Simulation summary

[vdW-DF2] hexagonal close-packed Ti: bulk modulus = 106 GPa; vs measured: bulk modulus = 107.3 GPa (α (hcp), 298 K, derived from measured elastic constants)
[BLYP] low-temperature GeS2 in Fdd2 (remark: it relaxed far from the starting structure): formation energy = -0.32 eV per atom; vs measured: GeS2 (phase not stated): formation enthalpy = -125.4 kJ/mol (298 K)
[revPBE+D3] L12 Ni3Si: elastic constant C33 = 358 GPa, elastic constant C44 = 164 GPa, elastic constant C66 = 164 GPa
[PBE+D3] MgB4 in Pnma: formation energy = -0.16 eV per atom; vs measured: formation enthalpy = -71.93 kJ/mol, or -0.1491 eV/atom (calorimetry)
[CAM-B3LYP] kesterite-type Cu2ZnGeSe4, structure relaxed at the r²SCAN level: theoretical least direct gap = 3.49 eV; vs measured: band gap = 1.38 eV (powder, diffuse reflectance)
[DFT (PBE)] Pb3Bi2S6 in Cmcm: theoretical least direct gap = 0.77 eV
[revPBE] chalcopyrite TlCuSe2: volume = 27.6 Å³ per atom; vs measured: volume = 24.81 Å³/atom (diffraction)
[r2SCAN meta-GGA] chalcopyrite CdSnAs2: lattice constant a = 6.147 Å, lattice constant c = 12.026 Å; vs measured: a = 6.093, c = 11.936 Å (chalcopyrite, 300 K)
[LAK] OsO2 in P42/mnm: theoretical band gap = 0.12 eV
[vdW-DF3-opt2] Tl2Cd2(SO4)3 in P2_13: volume = 14.6 Å³ per atom; vs measured: volume = 14.89 Å³/atom (295 K, diffraction)
[DFT (PBEsol)] B2 YMg in Pm-3m: formation energy = -0.10 eV per atom; vs measured: formation enthalpy = -25.3 kJ/mol (by calorimetry)
[optB88-vdW] L12 FePd3: magnetic moment = 1.06 μB per atom; vs measured: saturation moment per atom = 1.06 μB (Cu3Au type, 300 K)
[r2SCAN+rVV10] rock-salt MgS: cohesive energy = 4.15 eV per atom; vs measured: cohesive energy = 739 kJ/mol (heats of formation)
[vdW-DF-cx] Fe2VSn in Fm-3m (remark: in its own antiferromagnetic order): magnetic moment = 0.00 μB per atom
[HSEsol] Zn2MoO4(SeO3) in P2_1: volume = 13.7 Å³ per atom; vs measured: volume = 13.87 Å³/atom (293 K, diffraction)
[rVV10] CaZn2 in Imma: bulk modulus = 45 GPa